Calculated properties

When collinsite (MgCa2H4P2O10) (+1% biaxial strain parallel to (001)) is calculated with vdW-DF-C09, the electron effective mass m* is 0.46 mₑ.
We ran DFT (PBEsol) on Hf2Zr3O10 [C2/m] and found that its electron effective mass m* is 0.86 mₑ.
We ran DFT (PBEsol) on Mn4WVCr2 [R-3m, rhombohedral] (+1.5% biaxial strain parallel to (0001)) and found that its a-axis lattice constant is 4.081 Å, its unit-cell parameter c is 19.48 Å, its theoretical density is 9.906 g/cm^3, its ⟨d_NN⟩ is 2.384 Å, its minimum first-shell coordination distance d_min of V is 2.393 Å and its maximum first-shell V–neighbour separation r_max is 2.478 Å.
We ran DFT (PBEsol) on AgHgPd2 [C2/m, monoclinic] (-1% biaxial strain parallel to (010)) and found that its electronic density of states at the Fermi level N(E_F) is 0.455 states/eV per atom, its ΔE vs. the undeformed cell is 2.254 meV/atom and its mean in-plane stress (negative in compression) is -2.313 GPa.
We ran DFT (PBEsol) on YMn6Sn6 [P6/mmm] and found that its near-Fermi-level density of states (DOS, window half-width ≈ 0.4 eV) is 0.594 states/eV per atom, its spin polarisation of the electronic states near the Fermi level is -15.10 % and its maximum spin magnetic moment on a single atom is 2.283 Bohr magnetons. Experiment gives it an ordered moment of 2.26 μB (single crystal, for Mn, 3 K, saturation magnetization per Mn).
When MnCoAs2 [Pmn2_1, orthorhombic] (external pressure of 12 GPa) is calculated with DFT (LDA), the near-Fermi-level density of states (DOS, window half-width ≈ 0.2 eV) is 0.792 states/eV per atom, the spin polarisation of the electronic states near the Fermi level is -55.22 % and the maximum spin magnetic moment on a single atom is 0.954 Bohr magnetons.
When rocksalt niobium mononitride is calculated with DFT (PBE), the volume per atom is 10.8 Å^3/atom. As measured, it has a volume of 10.52 Å³/atom (diffraction).
We ran HSEsol on rock-salt TlCl [Fm-3m] (on the lattice of KCl) and found that its calculated band gap E_g is 2.62 eV. In the lab, unstrained TlCl (Pm-3m) shows a band gap of 3.2 eV (single crystal, luminescence excitation spectra).
When ZrSc2O5 [Cmc2_1, orthorhombic] is calculated with MACE-MPA-0 (machine-learned potential), the heat of formation is -3.64 eV atom⁻¹.
When PdLa [Cmcm, orthorhombic] is calculated with DFT (r2SCAN), the theoretical density is 7.947 g/cm^3, the ⟨d_NN⟩ is 3.056 Å, the a-axis lattice constant is 3.981 Å, the b is 11.10 Å, the unit-cell parameter c is 4.642 Å and the average Pd-site bond length (9 nearest neighbors) is 3.098 Å. Experimentally, it has a = 3.947, b = 11.036, c = 4.663 Å (Guinier powder diffraction, on the paper's own axes).
We ran revPBE on Ti2ZrPb3O9 [Pm, monoclinic] (+1.5% biaxial strain parallel to (001)) and found that its calculated minimum direct band gap is 2.276 eV.
We ran GFN1-xTB (tight binding) on PbSi7C4Ge4 [P3m1] (at 7.5 GPa) and found that its near-Fermi-level density of states (DOS, window half-width ≈ 0.4 eV) is 0.278 states/eV per atom.